DFT results

At the DFT-r2SCAN level, Li4Y3US8 (R-3m) shows a density of electronic states at εF of 0.046 per eV per atom.
According to DFT-r2SCAN, Sr2Pt4Ga3P (P-4m2) has an energy width ΔE of the hyperbolic window of 0.00 eV and an absorptive part ε2 of the interband dielectric function averaged from 800 to 2500 nm of 34.
At the DFT-r2SCAN level, YMn2P2 (I4/mmm) shows a net magnetization of 0.00 μB per atom.
At the DFT-r2SCAN level, YZrSi (P4/nmm) shows an Y 4d PDOS per atom integrated over occupied states of 2.0, an occupied Y 4d band centre relative to EF of -1.79 eV, a Zr 4d PDOS per atom integrated over occupied states of 3.1, an occupied Zr 4d band centre relative to EF of -1.47 eV, a Si 3p PDOS per atom integrated over occupied states of 3.2 and an occupied Si 3p band centre relative to EF of -2.23 eV.
At the DFT-r2SCAN level, Eu2PdZn (Pmc21) shows a Vzz at the Pd nucleus of 5.83 ×10²¹ V/m², an electric field gradient asymmetry η at the palladium nucleus of 0.83, a magnitude of the Pd quadrupole coupling constant of 93.0 MHz, a frequency of the uppermost Pd NQR line of 25.3 MHz, a Vzz at the Zn nucleus of 4.48 ×10²¹ V/m² and an electric field gradient asymmetry η at the zinc nucleus of 0.76.
At the DFT-r2SCAN level, Sc2Pd3Ge2 (C2/m) shows an elastic tensor component C46 of 8.6 GPa.
At the DFT-r2SCAN level, La2YAu (Imm2) shows a Vzz at the Y nucleus of 11.0 ×10²¹ V/m² and an electric field gradient asymmetry η at the yttrium nucleus of 0.14.
According to r²SCAN+rVV10, K3Tm2SbTe6 (C2/m) has a conduction-band effective mass at 11° from the normal to the (001) plane of 1.1 m₀, a me* (11° from [100]) of 1.8 m₀ and an electron effective mass along the b axis of 3.2 m₀.
At the DFT-HSE06 level, (NH4)2Cu2P6O18·8H2O (P-1) shows a calculated Eg^dir of 4.53 eV.
At the DFT-r2SCAN level, NaAgCO3 (C2/c) shows a hull distance of 7 meV atom⁻¹, an atomisation energy per atom of 4.72 eV atom⁻¹ and a mass per unit volume of 4.15 g/cm3.
According to r²SCAN+U, BiCrUO6 (P-31c) has a net magnetization of 0.00 μB per atom.
According to DFT-r2SCAN, Tb (P63/mmc) has a Drude plasma energy ħΩ_p of 2.80 eV, an rms band velocity at the Fermi level of 3.15 ×10⁵ m/s, a product of resistivity and mean free path of 21.2 ×10⁻¹⁶ Ω m², a plasma frequency along the direction where it is lowest of 1.49 eV, a largest intraband plasma frequency of 3.27 eV and a ρ × λ (best axis) of 16.4 ×10⁻¹⁶ Ω m².
According to DFT-r2SCAN, NaAu(IO3)4 (P1) has a mean atomic volume of 15.7 Å³/atom. In experiments on NaAu(IO3)4 (P1), the volume is 15.52 Å³/atom (293 K, diffraction).
At the DFT-r2SCAN level, K4(O2)6Cl (Im-3) shows an electron effective mass mn* (density of states) of 2.1 m₀, a NC (300 K) of 7.4e+19 cm^-3, an energy distance to the next-lowest conduction band with the same spin orientation of 0.10 eV, an absolute energy difference between the majority- and minority-spin conduction band edges of 0.09 eV, a hole mass of 5.4 m₀ and a density of states effective mass of holes of 4.7 m₀.
According to DFT-r2SCAN, La2NiPt6Ge (C2/m) has a total DOS at the Fermi energy calculated with SOC of 0.43 per eV per atom.
At the DFT-r2SCAN level, LaPdAu3 (P21/m) shows an Au 5d PDOS per atom integrated over occupied states of 9.7 and an occupied Au 5d band centre relative to EF of -4.51 eV.
At the DFT-r2SCAN level, YTiGe (P4/nmm) shows an on-site magnetic moment m_Y of -0.17 μ_B and an on-site magnetic moment m_Ti of 0.75 μ_B.
At the DFT-r2SCAN level, CuIrS2 (P21/m) shows a mh at 7° to [001] of 0.61 m₀, a m*h,b of 0.93 m₀ and a hole effective mass at 7° from the a* axis of 1.3 m₀.
At the DFT-r2SCAN level, TiPtZn (P-62m) shows a density of electronic states at εF of 0.53 per eV per atom.
According to DFT-r2SCAN, Y4RhSe2S (P2/m) has an average atomic basin volume of yttrium from Bader analysis of 15.8 Å3, an average atomic basin volume of rhodium from Bader analysis of 32.6 Å3, an average atomic basin volume of selenium from Bader analysis of 32.3 Å3 and an average atomic basin volume of sulfur from Bader analysis of 28.0 Å3.
According to r²SCAN+rVV10 shifted to the HSE06 gap, C10H15NO (P21) has a static refractive index n(0) of 1.64, an ε_inf of 2.70, a refractive index n (λ = 589 nm) of 1.66, a static electronic birefringence of 0.119, a birefringence Δn at 589 nm of 0.129 and an Abbe number Vd of 54.
According to DFT-r2SCAN, LaIrAs2 (Cmcm) has a calculated energy gap of 0.00 eV.
According to r²SCAN+rVV10, Ba2AsBr (R-3m) has a mean Bader charge on barium atoms of 1.36 e, a mean Bader charge on arsenic atoms of -1.87 e and a mean Bader charge on bromine atoms of -0.86 e.
According to DFT-r2SCAN, CuAu6Al2 (Fmmm) has an average atomic basin volume of copper from Bader analysis of 11.1 Å3, an average atomic basin volume of gold from Bader analysis of 20.4 Å3 and an average atomic basin volume of aluminum from Bader analysis of 5.8 Å3.